Simulation summary

Experimentally, Li2ZrO3 (C2/c) has a smallest direct gap of 5.5 eV (powder, UV-vis diffuse reflectance).
Q: What does HSE06@PBE give for monoclinic Li2ZrO3 in C2/c?
A: The calculated band gap E_g is 5.86 eV.

Task: estimate the r2SCAN+D3(BJ) result for AlGa2BN4 in Amm2, orthorhombic (remark: doubtful: it includes the strain energy of another functional's geometry).
Answer: excess enthalpy over a mechanical mixture of Amm2 AlB3N4 and Amm2 AlGa3N4 148.1 meV per atom

Q: What does rigid-ion Morse (force field) give for Sr2ZrSnO6 in P4/mmm, tetragonal?
A: The incompressibility is 167 GPa.

Q: What does DFT (PBE) give for Cs3KAg2SbBi in Pm, monoclinic?
A: The formation energy from the elements is -0.37 eV per atom.

Task: estimate the DFT (PBEsol) result for Zr substituting for Hf (site 3 of 5) in Hf5VC2N4 in Cm (1 in 15) (remark: doubtful).
Answer: net spin magnetic moment per cell 2.456 μB and maximum site-projected spin moment 1.016 μB

Q: What does DFT (PBE) give for the (110) surface of Hf2RuNi in Fm-3m, cubic (9.1 Å thick layer)?
A: The electronic density of states near the Fermi level (within about 0.2 eV) is 0.737 states/eV per atom.

Q: What does MACE-MPA-0 (machine-learned potential) give for In3PAsSb in Imm2, orthorhombic?
A: The atomic volume is 30.6 Å³ per atom.

Task: estimate the DFT (r2SCAN) result for Bi_Sn in SnSiO4 in Cmmm, orthorhombic (1 out of 8) (remark: doubtful).
Answer: net spin magnetic moment per cell 0.999 μB